{"formula": "Na2Ni2GeSi", "sg": "P4mm", "xc": "DFT-PBEsol", "formation energy [eV atom⁻¹]": -0.2}
{"formula": "Cu1 Ga1 Ti1", "sg": "P6₃/mmc", "xc": "r2SCAN+rVV10", "formation energy [eV atom⁻¹]": -0.4}
{"formula": "barium calcium tungstate", "sg": "Fm-3m", "xc": "DFT (r2SCAN)", "formation energy [eV atom⁻¹]": -3.1}
{"formula": "LiCuGa", "sg": "P63/mmc", "xc": "DFT-PBEsol", "formation energy [eV atom⁻¹]": -0.2}
{"formula": "Co3Cu2Be2Al2", "sg": "I4/mmm", "xc": "DFT (r2SCAN)", "formation energy [eV atom⁻¹]": -0.3}
{"formula": "Heusler Pd₂TiSn", "sg": "Fm-3m", "xc": "DFT (r2SCAN)", "formation energy [eV atom⁻¹]": -0.6}
{"formula": "Br2 F2 K1 Sb1", "sg": "P2/c", "xc": "r2SCAN+rVV10", "formation energy [eV atom⁻¹]": -1.9}
{"formula": "Ba1 Co2 O4", "sg": "P2₁/m", "xc": "r2SCAN+U", "formation energy [eV atom⁻¹]": -1.8}
{"formula": "Ge1 La1 Na1 Se4", "sg": "Ama2", "xc": "r2SCAN+rVV10", "formation energy [eV atom⁻¹]": -1.3}
{"formula": "Ge2 H3 Na1 O1", "sg": "P-3m1", "xc": "r2SCAN+rVV10", "formation energy [eV atom⁻¹]": -0.5}
{"formula": "half-Heusler lithium magnesium nitride", "xc": "hybrid DFT (HSE06)", "formation energy [eV atom⁻¹]": -0.7}
{"formula": "cadmium chloride", "sg": "Pnnm", "measured": "CdCl2 (R-3m): formation enthalpy -1.35 eV/atom (298 K, thermochemical tables)", "xc": "r2SCAN+rVV10", "formation energy [eV atom⁻¹]": -1.4}